DFT-LDA predicts that the (11-20) surface plane of LaNi2Si (lanthanum nickel silicide) in R-3m (4.0 Å slab) has a calculated energy band gap of 0.00 eV.
DFT (PBE) gives RbNaTa4O12 in F-43m a calculated energy band gap of 0.00 eV.
DFT (r2SCAN) gives a 2D form of r-boron nitride (1-layer) a calculated energy band gap of 5.25 eV. As measured, BN (R3m) has an optical gap of 6.15 eV (film, 1 layer, 4 K, deep-UV reflectance contrast).
r2SCANh gives the (100) surface plane of monoclinic GaInO3 in C2/m (6.4 Å slab) a calculated energy band gap of 3.45 eV. Experiment gives bulk GaInO3 (β-Ga2O3 type, C2/m) a band gap of 3.3 eV (approximate).
HSE06@PBE predicts that the (10-10) surface of wurtzite GaP in P63mc (13.2 Å film) has a calculated energy band gap of 1.98 eV. Experiment gives GaP (P63mc) a band gap of 2.19 eV (nanostructure, film, 10 K, photoluminescence excitation).
HSE06@PBE gives MgPbO2 (magnesium lead oxide) in P4mm a calculated energy band gap of 2.69 eV.
HSE06@PBE gives the (010) surface of Al6As5P in Cm (18.1 Å film) a calculated energy band gap of 1.65 eV.
HSE06@PBE gives a 2D form of Pt4SeS3Te4 a calculated energy band gap of 1.42 eV.
revPBE predicts that Fe6CoNiB8 in Pm has a calculated energy band gap of 0.00 eV.
hybrid DFT (HSE06) predicts that a 2D form of Hf3SeS5 has a calculated energy band gap of 1.83 eV.
DFT (PBEsol) gives the Li-Au-Cu-In compound LiAuCuIn in F-43m a calculated energy band gap of 0.00 eV.
hybrid DFT (HSE06) predicts that a 2D form of ordered W0.5Mo0.5Se2 in Pmmn (2 layers thick) has a calculated energy band gap of 1.70 eV. Experimentally, W0.5Mo0.5Se2 (monolayer, P63/mmc) has an optical gap of 1.65 eV (monolayer, 12 K, photoluminescence).
HSE03 predicts that Hf2N2ClBr in R3m has a calculated energy band gap of 2.78 eV.
DFT (PBEsol) gives the (11-20) surface of CoAg in R-3m (9.5 Å film) a calculated energy band gap of 0.00 eV.
mBJ predicts that GaAl2BAs4 in P-42m has a calculated energy band gap of 1.12 eV.
r2SCANh predicts that Ti4Ca2SrBaO12 in I4/mmm has a calculated energy band gap of 3.01 eV.